Fe4Ga13 in C2/m by r²SCAN -> formation energy per atom -0.02 eV per atom
Sm3GaS6 in Cmc21 by r²SCAN -> formation energy per atom -2.02 eV per atom
Bi4GeTe7 in P-3m1 by r2SCAN+D4 -> formation energy per atom -0.23 eV per atom [measured: formation enthalpy = -231.7 kJ/mol (298 K, EMF)]
alpha-BaZrF6 by r2SCAN+rVV10 -> formation energy per atom -4.22 eV per atom
Sr24Hf5SbO36 in P-3 by r2SCAN0 -> formation energy per atom -3.10 eV per atom
V3WO4(PO4)4 in P2 by r2SCAN+rVV10 -> formation energy per atom -2.45 eV per atom
marcasite-type RuTe2 in Pnnm, non-spin-polarized by r2SCAN+rVV10 -> formation energy per atom -0.41 eV per atom [measured: RuTe2 (Pa-3): formation enthalpy = -121.1 kJ/mol, or -0.4184 eV/atom (powder, 298.15 K, Knudsen effusion mass spectrometry at 860-1030 K)]
RbNi2Al9 in P6/mmm by r²SCAN -> formation energy per atom -0.29 eV per atom
K2ZnSiTe4 in I-42m by HSE06 -> formation energy per atom -0.72 eV per atom
SiSeS in P21/c by r2SCAN+rVV10 -> formation energy per atom -0.62 eV per atom
Li2SrI4 in Pnma by r2SCAN+rVV10 -> formation energy per atom -1.59 eV per atom
Al31Ge16BS16 in P2 by r2SCANh -> formation energy per atom -0.49 eV per atom
HfZr5N5 in C2/m by PBEsol -> formation energy per atom -1.79 eV per atom
AlTi7N8 in Fm-3m by PBEsol -> formation energy per atom -1.80 eV per atom
Fe7Ni5 in Cmmm by r²SCAN -> formation energy per atom -0.04 eV per atom
LaRh6Ge3Si in P-6m2 by r²SCAN -> formation energy per atom -0.87 eV per atom
W3TeO12 in P1 by r²SCAN -> formation energy per atom -1.95 eV per atom
kagome-staircase Mn3V2O8 by r2SCAN+U+rVV10 -> formation energy per atom -2.29 eV per atom
ordered Ga0.5Al1.5O3 in R-3 by r²SCAN -> formation energy per atom -2.99 eV per atom
Ca3Ag3Zn2 in Cmcm by r²SCAN -> formation energy per atom -0.30 eV per atom
Mg4Rh5In in R-3m by r²SCAN -> formation energy per atom -0.53 eV per atom
Co4Be3Ge in P4/mmm by r2SCAN+rVV10 -> formation energy per atom -0.21 eV per atom
In26IrN27 in F-43m by r2SCANh -> formation energy per atom -0.01 eV per atom
Cs2ZrTe3O12 in R-3m by r2SCAN+rVV10 -> formation energy per atom -1.85 eV per atom